First-principles data

[PBE] Sc2AlN3 (space group C2/m): Al-site bond length averaged over the 6 nearest neighbours = 2.161 Å
[PET-OMat-S (machine-learned potential)] TiB (space group Pnma), +0.5% biaxial strain in the (001) plane: volume = 10.8 A^3/atom; vs lab value: unstrained TiB (Pnma): volume = 10.67 Å³/atom (diffraction)
[LAK] Li4CTe6O (space group #189): computed VBM–CBM gap = 0.00 eV
[HSE06@PBE] orthorhombic Sb2Se3, -2.25% biaxial strain in the (100) plane: computed minimum direct band gap = 1.295 eV; vs lab value: unstrained Sb2Se3 (Pnma): smallest direct gap = 1.22 eV
[PBEsol] NbMoO4 (space group #12): near-Fermi-level density of states (DOS, window half-width ≈ 0.4 eV) = 0.296 states/eV per atom
[PBE0] In2SbAs (space group P-4m2): computed minimum direct band gap = 0.815 eV; vs lab value: InAs0.50Sb0.50 (alloy, zinc blende, F-43m): band gap = 0.11 eV (film, 5 K, magneto-infrared transmission)
[PBE] BaMgTe2O7 (space group Ama2), -3% uniaxial strain along [100]: strain energy = 7.802 meV atom⁻¹, uniaxial tensile stress (negative in compression) = -5.599 GPa
[PBEsol] LuAgV4O12 (space group #2), +1% biaxial strain in the (001) plane: lattice parameter a = 5.620 Å, b = 7.167 Å, unit-cell parameter c = 7.126 Å, ρ_calc = 4.225 g/cm^3, mean NN distance = 1.762 Å, shortest O–X distance (X in the first shell) = 1.617 Å
[PET-MAD-S 1.6 (machine-learned potential)] PbSi4C5 (space group #160): second-order elastic constant C44 = 104.7 GPa, Poisson's ratio (Voigt–Reuss–Hill average) = 0.210, v_L (polycrystal) = 8.071 km/s, transverse elastic wave velocity in the polycrystal = 4.891 km/s, elastic Debye temperature θ_D = 705.9 K
[rVV10] CoPbH3 (space group #63), at 4 GPa: near-Fermi-level density of states (DOS, window half-width ≈ 0.2 eV) = 0.421 states/eV per atom
[PBE] CuInW2O8 (space group #3): E_f = -1.83 eV/atom
[PET-OMat-S+D3(BJ) (machine-learned potential)] Mg2HfGeO6 (space group R3), +2.25% biaxial strain in the (0001) plane: volume = 11.0 A^3/atom
[r2SCAN+rVV10] Sn3STe2 (space group #139): computed VBM–CBM gap = 0.00 eV
[PBE] BaSrTi2O6 (space group #123), at 3 GPa: lattice parameter a = 5.608 Å, unit-cell parameter c = 3.960 Å, ρ_calc = 5.556 g/cm^3, mean NN distance = 2.144 Å, shortest Ti–X distance (X in the first shell) = 1.980 Å, longest Ti–X distance (X = first-shell neighbor) = 1.983 Å
[GLLB-SC] ZrCl4 (space group P2/c): computed VBM–CBM gap = 6.01 eV
[rev-vdW-DF2] WTe3O12 (space group #25): ρ_calc = 6.578 g/cm^3, mean NN distance = 1.888 Å, lattice parameter a = 3.782 Å, b = 3.862 Å, unit-cell parameter c = 13.11 Å, Te-site bond length averaged over the 5 nearest neighbours = 1.959 Å